Calculated properties

We ran DFT (PBEsol) on Co2Ni2Cu (space group R-3m) ((0001) plane strained biaxially by +3%) and found that its cell volume per atom is 11.0 Å^3/atom.
When NbMoSe2S2 (space group P3m1) (-1.5% uniaxial strain along [1-100]) is calculated with rev-vdW-DF2, the average DOS within approximately ±0.2 eV of the Fermi level is 0.472 states/eV per atom.
We ran DFT (PBEsol) on Na2Ti3Cl8 (space group R3m) and found that its harmonic mean of the directional hole effective masses is 4.328 mₑ.
Measurements on PbHfO3 (perovskite, Pbam) find a band gap of 3.4 eV (optical measurement). We ran hybrid DFT (HSE06) on cubic perovskite PbHfO3 (optimization started from an orthorhombic Pmmm cell) and found that its calculated Eg (direct) is 3.533 eV and its energy relative to the Pm-3m phase is 0.00 meV atom⁻¹.
In experiments on unstrained ZrTiO4 (orthorhombic, Pbcn), the density is 5.15 g/cm³ (theoretical density from unit cell). We ran DFT (PBE) on ZrTiO4 (space group I-4m2) (+1% biaxial strain in the (001) plane) and found that its cell parameter a is 3.958 Å, its length of lattice vector c is 10.13 Å, its crystallographic density Dx is 4.248 g/cm3, its mean nearest-neighbour distance is 2.002 Å, its minimum first-shell distance around Zr is 2.056 Å and its longest Zr–neighbour distance in the first coordination sphere is 2.174 Å.
Experimentally, Mn4N (Pm-3m) has a formation enthalpy of -30.5 kcal/mol (ε, 298 K). When Mn4N (space group Pm-3m) is calculated with SevenNet-0 (machine-learned potential), the formation energy is -0.15 eV per atom.
We ran DFT (PBEsol) on YScTa2O8 (space group P2) ((001) plane strained biaxially by -0.8%) and found that its calculated band gap is 4.14 eV.
When MnFePd3Ni3 (space group P-4m2) (+1% axial strain along [110] at fixed cross-section) is calculated with DFT-LDA, the average DOS within approximately ±0.2 eV of the Fermi level is 0.783 states/eV per atom, the spin polarisation near the Fermi level is -45.83 % and the maximum local spin moment is 3.445 μ_B.
We ran DFT-LDA on Fe2PtNi (space group Pmmm) and found that its average DOS within approximately ±0.2 eV of the Fermi level is 0.681 states/eV per atom, its Fermi-surface average of vF is 3.745 10⁵ m/s, its spin polarisation near the Fermi level is -26.69 % and its maximum local spin moment is 2.574 μ_B.
We ran vdW-DF-cx on W2Ta2S3Se5 (space group P3m1) (lattice fixed to that of W2Ti2S3Se5) and found that its average DOS within approximately ±0.4 eV of the Fermi level is 0.346 states/eV per atom.
We ran HSEsol on CuZnO2 (space group Cm) (at 12 gigapascals) and found that its calculated band gap is 0.00 eV.
We ran DFT (PBEsol) on FeNi2 (space group Cmmm) (remark: doubtful: it includes the strain energy of another functional's geometry) and found that its energy difference ΔE with respect to the I4/mmm ordered configuration is -17.93 meV atom⁻¹.
When CaSrSn2O6 (space group P4/mmm) (at 12 gigapascals) is calculated with HSE06@PBE, the calculated band gap is 4.30 eV.
In the lab, CuCrO2 (R-3m) shows a formation enthalpy of -670.8 kJ/mol (delafossite 3R, powder, 298 K, third-law analysis of literature emf data with measured heat capacity). When delafossite CuCrO2 is calculated with WC (remark: not the ground state), the formation energy is -1.51 eV per atom.
When MgZn2S2Se (space group P3m1) is calculated with PBEsol+D3(BJ), the harmonic mean of the directional hole effective masses is 0.343 mₑ.
When Co3Zn2O8 (space group P63mc) ((0001) plane strained biaxially by -0.5%) is calculated with SevenNet-0+D3(BJ) (machine-learned potential), the total energy per atom referenced to zero strain is 0.283 meV atom⁻¹ and the mean in-plane stress (negative in compression) is -0.958 GPa.
When MgCdS2 (space group I-42d) is calculated with DFT (PBEsol), the bulk modulus K is 60 GPa.
When a nanosheet of ZrPtS2Se2 (in-plane εxx = εyy = +0.75%) is calculated with PET-OMat-S (machine-learned potential) (remark: without LO-TO splitting), the highest phonon wavenumber at q = 0 (without LO–TO splitting) is 353 1/cm.
When In3ScAl2N6 (space group P31m) is calculated with HSEsol, the calculated Eg (direct) is 2.236 eV.
When TiSi (space group Cmmm) is calculated with DFT (PBE), the cell volume per atom is 14.6 Å^3/atom.
When Sn2TeS (space group P4/mmm) (lattice fixed to that of Pb2TeS) is calculated with DFT (PBEsol), the softest optical mode frequency at q = 0 (negative if unstable) is -123.7 1/cm.
We ran DFT (PBEsol) on ilmenite LiNbO3 (+2.4% biaxial (10-10) strain at constant perpendicular cell length) (remark: doubtful) and found that its harmonic mean of the directional hole effective masses is 1.899 mₑ.
We ran DFT (PBE) on PbCd4Se5 (space group Imm2) (+1.5% biaxial (010) strain at constant perpendicular cell length) and found that its harmonic mean of the directional hole effective masses is 2.111 mₑ and its mean in-plane stress (negative in compression) is 1.222 GPa.
We ran SevenNet-l3i5 (machine-learned potential) on MnTiPSb (space group P3m1) (at 2 gigapascals) and found that its cell volume per atom is 16.2 Å^3/atom.